Computed values

Task: estimate the GGA-PBEsol result for AlGaAg<sub>2</sub>S<sub>4</sub> (space group Ama2).
Answer: atomic volume 21.0 Å³/atom

Q: What does GGA-PBEsol give for NiPd<sub>2</sub>MoGe<sub>2</sub> (space group P-4m2) (-1.6% (100) biaxial strain)?
A: The mean biaxial stress (tension positive) is -1.767 GPa.

Task: estimate the GGA-PBE result for Te<sub>2</sub>MoO<sub>9</sub> (space group P4/mmm) (at a pressure of 5 GPa).
Answer: atomic volume 13.6 Å³/atom

Q: What does revPBE+D3(BJ) give for P-gold monobromide?
A: The calculated minimum direct band gap is 1.698 eV.

Task: estimate the GGA-PBEsol result for GaInZn<sub>3</sub>O<sub>6</sub> (space group R3m) (at a pressure of 6 GPa).
Answer: lattice constant a 3.256 Å, lattice constant c 40.99 Å, D<sub>calc</sub> 6.311 g cm⁻³, average nearest-neighbor distance 1.952 Å, shortest In–neighbor distance in the first coordination shell 2.165 Å and maximum distance from In to its first-shell neighbors 2.170 Å

Task: estimate the r2SCAN+rVV10 result for MoTiSe<sub>4</sub> (space group P-6m2) ([0001] axis strained uniaxially by +2%) (remark: doubtful).
Answer: near-Fermi-level density of states (DOS, window half-width ≈ 0.2 eV) 0.153 states/eV per atom

Q: What does MACE-MPA-0 (machine-learned potential) give for ZrHfSr<sub>2</sub>O<sub>6</sub> (space group Fm-3m)?
A: The atomic volume is 14.5 Å³/atom.

Task: estimate the PBEsol+D3 result for a sheet of CdI2 (+1.5% biaxial strain in its plane).
Answer: IP 6.17 eV

Task: estimate the HSE06@PBE result for Al<sub>3</sub>GaO<sub>6</sub> (space group R3) (-2.4% (0001) biaxial strain).
Answer: calculated minimum direct band gap 6.743 eV
As measured, Al3GaO6 (alloy, R-3c) has a band gap of 7.88 eV (film, XPS energy-loss onset).

Q: What does GGA-PBE give for trititanium pentoxide (space group C2/m) (+1% biaxial strain in (100), no Poisson relaxation)?
A: The near-Fermi-level density of states (DOS, window half-width ≈ 0.4 eV) is 0.422 states/eV per atom.

Q: What does LDA give for Heusler InCu<sub>2</sub>La?
A: The near-Fermi-level density of states (DOS, window half-width ≈ 0.2 eV) is 0.378 states/eV per atom and the average Fermi velocity is 5.402 10⁵ m/s.

Q: What does MACE-MPA-0 (machine-learned potential) give for AlSc<sub>3</sub>N<sub>4</sub> (space group C2/m)?
A: The bulk elastic modulus is 220 GPa.

Q: What does MACE-MPA-0 (machine-learned potential) give for SnCuLi (space group P6<sub>3</sub>/mmc)?
A: The Hill shear modulus is 19.46 GPa, the Young's modulus (Voigt–Reuss–Hill average) is 52.64 GPa, the Poisson's ratio (Hill) is 0.352, the polycrystalline longitudinal elastic wave velocity v<sub>l</sub> is 3.744 km s⁻¹, the polycrystalline transverse sound velocity is 1.788 km s⁻¹ and the Debye temperature from elastic constants is 231.9 K.

Q: What does r²SCAN give for TiSiC<sub>2</sub> (space group R3m) (-1% (0001) biaxial strain)?
A: The frequency of the lowest Γ-point optical mode (negative values denote imaginary frequencies) is 175.4 cm^-1, the one-third of the trace of the high-frequency dielectric tensor is 11.67 and the long-wavelength refractive index n<sub>∞</sub> averaged over polarisation directions is 3.417.

Task: estimate the MACE-MPA-0 (machine-learned potential) result for Sn<sub>2</sub>ZnMgO<sub>6</sub> (space group Cm) (remark: without LO-TO splitting).
Answer: highest phonon wavenumber at q = 0 (without LO–TO splitting) 624 cm^-1

Task: estimate the GGA-PBEsol result for Ru3Ga4 (space group C2/m) (+0.5% biaxial strain in the (100) plane).
Answer: near-Fermi-level density of states (DOS, window half-width ≈ 0.2 eV) 0.750 states/eV per atom, E<sub>strained</sub> − E<sub>unstrained</sub> 0.373 meV/atom and mean biaxial stress (tension positive) 0.621 GPa

Q: What does GGA-PBEsol give for Sr-122 (space group I4/mmm) (at the lattice parameters of CaFe<sub>2</sub>As<sub>2</sub>)?
A: The calculated energy band gap is 0.00 eV.

Q: What does GGA-PBE give for AlAsO4 (space group I-4) (+0.8% biaxial strain in the (001) plane)?
A: The atomic volume is 16.8 Å³/atom.
Experimentally, unstrained AlAsO4 (P3121) has a volume of 13.61 Å³/atom (173 K, diffraction).

Q: What does optB88-vdW give for LiRbTe<sub>2</sub> (space group P6<sub>3</sub>/mmc) (at a pressure of 1.5 GPa)?
A: The atomic volume is 34.9 Å³/atom.

Q: What does GW (G₀W₀@PBEsol) give for titanium orthosilicate (space group Cmmm)?
A: The calculated minimum direct band gap is 2.893 eV.

Q: What does GGA-PBEsol give for YGaN2 (space group P4/mmm) (at 3 GPa) (remark: doubtful)?
A: The near-Fermi-level density of states (DOS, window half-width ≈ 0.2 eV) is 0.130 states/eV per atom.

Q: What does GGA-PBE give for LuYOsCu (space group F-43m)?
A: The frequency of the lowest Γ-point optical mode (negative values denote imaginary frequencies) is 105.6 cm^-1.

Task: estimate the r²SCAN result for tetragonal zirconium trialuminide (at a pressure of 2.5 GPa).
Answer: (V − V<sub>0</sub>)/V<sub>0</sub> -2.137 %

Task: estimate the optB88-vdW result for AlGaSe<sub>3</sub> (space group Imma).
Answer: near-Fermi-level density of states (DOS, window half-width ≈ 0.2 eV) 0.243 states/eV per atom